GGA-PBEsol gives MgCo3Ni3Sn6 [Cmm2] a first-shell Ni bond distance (max.) of 2.732 angstrom.
GGA-PBE gives Ag3In3SnSb [Pm] (+2.4% biaxial strain in the (010) plane) a cell volume per atom of 25.2 Å³/atom.
WC gives ThZn2 [P6/mmm] (+1.2% shear strain between [1-100] and [11-20]) (remark: doubtful) a ⟨v$_{F}$⟩ of 3.302 10⁵ m/s.
LDA gives Mo4S3 [R-3m] an average DOS within approximately ±0.2 eV of the Fermi level of 0.630 states/eV per atom.
WC gives Nb$_{3}$VC$_{2}$ [P3m1] a theoretical band gap of 0.00 eV.
mBJ predicts that Ba$_{3}$Sn$_{2}$ [P4$_{3}$2$_{1}$2] has a directional harmonic mean hole mass ⟨1/m$_{h}$*⟩⁻¹ of 0.872 m_0.
GGA-PBE predicts that PbGeC$_{2}$ [P-4m2] (+2% uniaxial strain parallel to [110]) has a cell volume per atom of 15.7 Å³/atom.
PET-OMat-S (machine-learned potential) gives ScAl2N3 [P3m1] a cell volume per atom of 12.0 Å³/atom.
PET-OMat-S (machine-learned potential) gives Sr$_{2}$MnCoO$_{6}$ [Fm-3m] a cell volume per atom of 11.7 Å³/atom.
PET-MAD-S 1.6 (machine-learned potential) gives ordered PbS$_{0.5}$Se$_{0.5}$ [R-3m] (under biaxial strain of +3% in the (0001) plane) an E$_{strain}$ of 10.19 meV atom⁻¹ and an average in-plane stress (tensile positive) of 1.932 GPa.
SCAN gives ordered WS$_{1.25}$Se$_{0.75}$ [Pm] (Pm-ordered, unlike-pair fraction 25%) (remark: doubtful: it includes the strain energy of another functional's geometry) an energy per atom referenced to the Pm-ordered phase with 35% unlike pairs of -0.918 meV atom⁻¹.
rSCAN gives In$_{2}$Te$_{3}$ [R-3m] an average DOS within approximately ±0.2 eV of the Fermi level of 0.230 states/eV per atom.
MACE-MPA-0 (machine-learned potential) gives Ge$_{3}$S$_{2}$Se [P-3m1] (remark: without LO-TO splitting) a highest-frequency Γ mode without LO–TO splitting of 235 cm⁻¹.
GGA-PBEsol predicts that chalcopyrite CuInS$_{2}$ [I-42d] (-0.75% uniaxial strain parallel to [110]) has a cell volume per atom of 20.8 Å³/atom. Experimentally, unstrained CuInS2 (I-42d) has a volume of 21.04 Å³/atom (diffraction).
GGA-PBEsol gives ordered Zn$_{0.5}$Cd$_{0.5}$O [P4/mmm] (under biaxial strain of +1.2% in the (100) plane) an average DOS within approximately ±0.2 eV of the Fermi level of 0.120 states/eV per atom, an E$_{strain}$ of 2.357 meV atom⁻¹ and an average in-plane stress (tensile positive) of 2.710 GPa.
GGA-PBE predicts that Ti2PtPdSi4 [Pm] (+1% uniaxial strain along [010]) has a cell volume per atom of 15.0 Å³/atom.